DFT results

In experiments on Mo (Im-3m), the density is 10.22 g/cm³ (at STP). DFT-PBE predicts that fcc Mo has an a-axis length of 4.001 Å, a crystal density of 9.952 g/cc and an average nearest-neighbour interatomic distance of 2.829 Å.

When unstrained TiO2 (anatase, I41/amd) is measured, the smallest direct gap is 3.98 eV (experiment quoted from earlier work). DFT-PBEsol gives TiO2 [P3221, No. 154] (+1.2% biaxial strain in the (11-20) plane) a calculated smallest direct gap of 3.404 eV.

DFT-PBE predicts that TiSiO4 [F-43m, No. 216] (on the lattice of GeSiO4) (remark: doubtful) has a hole effective mass m_h* harmonically averaged over directions of 1.604 m0.

DFT-PBE predicts that TaMoIrCo5 [Amm2, No. 38] (+1% biaxial strain in the (001) plane) has a calculated energy gap of 0.00 eV.

DFT (LDA) predicts that NiAs-type SnCu (-1.5% uniaxial strain along [0001]) (remark: without LO-TO splitting) has a highest optical phonon frequency at Γ of 272 cm-1.

PBE0@PBE predicts that AlPS4 [I-4, No. 82] has a calculated smallest direct gap of 4.585 eV.

DFT-PBE gives BaZnFeH6 [F-43m, No. 216] a ΔH_f of -0.14 eV per atom.

DFT-r2SCAN gives ZrGeSiO6 [P2, No. 3] a mean atomic volume of 18.2 Å³/atom.

LAK predicts that FeZnAsCl [Cm, No. 8] (+2.4% biaxial strain in the (001) plane) has a net magnetic moment μ of 0.00 μB per atom.

DFT-PBE gives Sr2HfTiO6 [I4/m, No. 87] (remark: doubtful) a hole effective mass m_h* harmonically averaged over directions of 1.690 m0.

DFT (LDA) predicts that Ba6ZrSnO2 [P4/mmm, No. 123] (+3% uniaxial strain along [001], other dimensions held) has a density of states within about 0.2 eV of the Fermi energy of 1.193 states/eV per atom, a strain-induced change in total energy of 4.778 meV atom⁻¹ and a tension-positive uniaxial stress of 1.699 GPa.

vdW-DF predicts that Ba2HfZrO6 [P4/mmm] (at 3 GPa) (remark: doubtful) has a hole effective mass m_h* harmonically averaged over directions of 1.212 m0.

DFT-r2SCAN gives Zn2Fe2Ir2O9 [P-3c1, No. 165] a net magnetic moment μ of 0.64 μB per atom.

PET-OMat-S (machine-learned potential) predicts that Li2La2SnSi2 [Cmc21, No. 36] has a G_H of 36.62 GPa, a Hill-averaged Young's modulus of 89.98 GPa, a Poisson's ratio ν_H in the Hill approximation of 0.229, a polycrystalline longitudinal elastic wave velocity v_l of 4.637 km s⁻¹, a speed of sound (shear waves, polycrystal) of 2.751 km s⁻¹ and a θ_D from the mean sound velocity of 319.5 K.

AM05 predicts that CuPt-ordered GaAlAs2 has a calculated smallest direct gap of 0.629 eV.

DFT-PBEsol predicts that Mg4SeTe3 [R3m, No. 160] has a hole effective mass m_h* harmonically averaged over directions of 0.449 m0.

SevenNet-l3i5 (machine-learned potential) predicts that YAl3O6 [C2/m, No. 12] has a ΔH_f of -3.05 eV per atom.

DFT-PBEsol predicts that tetragonal BaO2 [I4/mmm, No. 139] has an effective mass of electrons of 0.56 m0.

Experimentally, CdSiO3 (P21/c) has a band gap of 5.1 eV (powder, 10 K, synchrotron UV-VUV luminescence excitation edge). HSE06@PBE predicts that CdSiO3 [C2/m, No. 12] has a calculated smallest direct gap of 3.497 eV.

DFT (LDA) gives Cu4SnBi10 [R3m] (remark: doubtful: the cell's symmetry or starting geometry may have kept it from a lower structure) a density of states within about 0.4 eV of the Fermi energy of 0.275 states/eV per atom.

DFT-PBEsol gives GaAlN2 [Pmn21, No. 31] (-1.5% biaxial strain in the (100) plane) an effective mass of electrons of 0.26 m0.

PBE+D3(BJ) predicts that ScTaCl8 [P2, No. 3] has a K_0 of 12 GPa.

DFT-PBE predicts that Ba2TiTaO6 [P4/mmm] (remark: without LO-TO splitting) has a highest optical phonon frequency at Γ of 584 cm-1.

DFT-HSE06 predicts that HfSnSe4 [P-3m1, No. 164] (on the lattice of HfSnS4) has a calculated energy gap of 0.41 eV.